- Al$_{5}$AsSb$_{4}$ in I-4m2, no. 119: PET-OMAD-S (machine-learned potential) elastic stiffness c44 38.45 GPa, Poisson's ratio ν$_{H}$ in the Hill approximation 0.269, empirical Vickers hardness estimate 4.470 GPa, longitudinal acoustic velocity (polycrystalline average) 4.743 km/s, aggregate shear-wave velocity V$_{S}$ 2.667 km/s, elastic-constant Debye temperature T$_{D}$ 291.6 K
- In3GaP3As in Cm: DFT-HSE06 minimum first-shell distance around In 2.531 Å, maximum first-shell bond length around indium 2.619 Å
- MgCu2SiTe4 in I-42m, #121: DFT-PBEsol average volume per atom 27.3 Å³ per atom
- Al$_{2}$Ni$_{3}$Si in P4/mmm, no. 123: DFT-r2SCAN minimum optical phonon frequency ω$_{min}$ at the Γ point (imaginary modes negative) 129.6 cm⁻¹
- PbSi3O8 in P2/m: PET-OMAD-S (machine-learned potential) (remark: without LO-TO splitting) maximum zone-center phonon frequency (no LO-TO splitting) 903 cm⁻¹
- RbCaAuS2 in Cmme: DFT-HSE06 minimum optical phonon frequency ω$_{min}$ at the Γ point (imaginary modes negative) -33.34 cm⁻¹
- PdAuIn in Imma: OFR2 formation energy -0.33 eV/atom
- Ag3AsO4 in R3c: RS-DDH calculated VBM–CBM gap 1.80 eV [lab value: Ag3AsO4 (P-43n): optical gap = 1.55 eV (from a Tauc plot for direct transitions, at an unstated temperature, by diffuse reflectance, on a powder)]
- InBa$_{2}$O$_{3}$Cl in P4/nmm, no. 129: r2SCAN+D3(BJ) minimum optical phonon frequency ω$_{min}$ at the Γ point (imaginary modes negative) 40.62 cm⁻¹, ⟨ε$_{∞}$⟩ 3.834, static refractive index n(0) averaged over directions 1.958, optical anisotropy Δn (n$_{e}$ − n$_{o}$) -0.015
- Pt2NiGa in P4/mmm: DFT-r2SCAN (remark: without LO-TO splitting) maximum zone-center phonon frequency (no LO-TO splitting) 228 cm⁻¹
- In$_{3}$AgAs$_{2}$S$_{2}$ in P-4m2, no. 115, external pressure of 3 GPa: MACE-MPA-0 (machine-learned potential) (remark: without LO-TO splitting) maximum zone-center phonon frequency (no LO-TO splitting) 283 cm⁻¹
- CaMg7Se8 in F-43m: DFT-PBEsol G$_{VRH}$ 11.84 GPa, VRH-averaged elastic modulus E 32.69 GPa, elastic stiffness c11 54.64 GPa, elastic stiffness c12 41.09 GPa, elastic stiffness c44 17.20 GPa, ω$_{max}$(Γ) of the simulation cell 303.2 cm⁻¹
- Te2SeSO8 in Cm, #8: PBEsol+D3(BJ) (remark: doubtful: it includes the strain energy of another functional's geometry) mixing enthalpy with respect to Ima2 TeSO$_{4}$ and Ima2 TeSeO$_{4}$ -0.963 meV/atom
- NbZrSc$_{2}$Ge$_{2}$ in P-4m2, no. 115: LAK average volume per atom 20.7 Å³ per atom
- AlSe in R-3m, no. 166, at the lattice parameters of AlTe: TM calculated VBM–CBM gap 0.80 eV
- GaPt$_{2}$Y$_{3}$ in P4/mmm, no. 123: HSE12s (remark: without LO-TO splitting) maximum zone-center phonon frequency (no LO-TO splitting) 199 cm⁻¹
- RuPdSrGe$_{2}$ in I-4m2, no. 119: DFT-r2SCAN electron-phonon resistivity at 300 K 18.1 μΩ cm
- Al$_{2}$CuRh$_{2}$ in P3m1, no. 156: DFT-PBEsol electronic DOS in a window of about ±0.2 eV centered on the Fermi energy 0.370 states/eV per atom, G$_{VRH}$ 48.57 GPa, VRH-averaged elastic modulus E 132.4 GPa, elastic stiffness c11 233.1 GPa, elastic stiffness c12 136.8 GPa, elastic stiffness c13 104.2 GPa
- In$_{2}$Te in Cmcm, no. 63, (100) in-plane biaxial strain of -2%: DFT-r2SCAN minimum optical phonon frequency ω$_{min}$ at the Γ point (imaginary modes negative) 28.70 cm⁻¹
- Pb3S4 in Pbam: DFT-r2SCAN average volume per atom 27.1 Å³ per atom
- InGa$_{3}$BBi$_{5}$ in R3m, no. 160: BLYP formation energy 0.18 eV/atom
- NiPt$_{2}$Co in P2/m, no. 10, (001) in-plane biaxial strain of +1.2%: SevenNet-l3i5 (machine-learned potential) (remark: without LO-TO splitting) maximum zone-center phonon frequency (no LO-TO splitting) 257 cm⁻¹
- CuCaF$_{6}$ in R-3, no. 148: WC magnetic moment per atom 0.12 μB per atom
- C40 CrSi$_{2}$ in P6$_{2}$22, no. 180, uniaxially strained by -1.2% along [0001]: DFT-r2SCAN (remark: without LO-TO splitting) maximum zone-center phonon frequency (no LO-TO splitting) 501 cm⁻¹ [lab value: CrSi2 (P6222): highest zone-centre phonon = 456 cm⁻¹ (the highest Raman-active mode, at 295 K, by Raman spectroscopy, on a single crystal)]
- AlBiO$_{3}$ in R-3c, no. 167: rMS-RPBEl average volume per atom 11.0 Å³ per atom
- Pt$_{2}$Ti$_{2}$GeSi in P-4m2, no. 115: PBEsol on HSE06 bands + SOC μ$_{n}$ (directional avg., T = 300 K) 94.85 cm²/Vs, μ$_{n}$ (⊥ c, T = 300 K) 91.40 cm²/Vs, c-axis electron mobility at room temperature 101.8 cm²/Vs, orientation-averaged mobility of holes at room temperature 73.13 cm²/Vs, 300 K ab-plane hole mobility μ$_{h}$ 72.90 cm²/Vs, hole mobility parallel to c at room temperature 73.59 cm²/Vs
- SnBa$_{5}$S$_{6}$ in C2/m, no. 12: SCAN calculated VBM–CBM gap 2.21 eV
- HgTl2SnBr4 in C2/m: DFT-PBEsol a-axis length 13.32 Å, b lattice parameter 4.421 Å, cell parameter along the c axis 9.285 Å, density ρ 6.853 g/cm3, average distance from each atom to its closest neighbor 3.050 Å, angle β between the conventional lattice vectors a and c 111.7 degrees
- HfSe2 in I-42d: DFT-HSE06 calculated minimum direct energy gap 2.979 eV [lab value: HfSe2 (1T, P-3m1): smallest direct gap = 2.02 eV (reflectivity)]
- Cu$_{2}$PtMn in I4/mmm, no. 139: PBEsol+DMFT maximum long-time d-shell magnetic moment in the paramagnetic phase 3.787 Bohr magnetons, max. d-shell μ$_{inst}$ 3.900 Bohr magnetons
- B2PN in Amm2: r2SCAN+rVV10 density ρ 2.223 g/cm3, average distance from each atom to its closest neighbor 1.556 Å, avg. distance from N to its 3 NNs 1.517 Å, avg. distance from P to its 3 NNs 1.807 Å
- CuBeGe$_{2}$As$_{4}$ in I-42m, no. 121: PET-OMat-S (machine-learned potential) elastic stiffness c44 40.80 GPa, Poisson's ratio ν$_{H}$ in the Hill approximation 0.313, longitudinal acoustic velocity (polycrystalline average) 4.512 km/s, aggregate shear-wave velocity V$_{S}$ 2.354 km/s, elastic-constant Debye temperature T$_{D}$ 283.7 K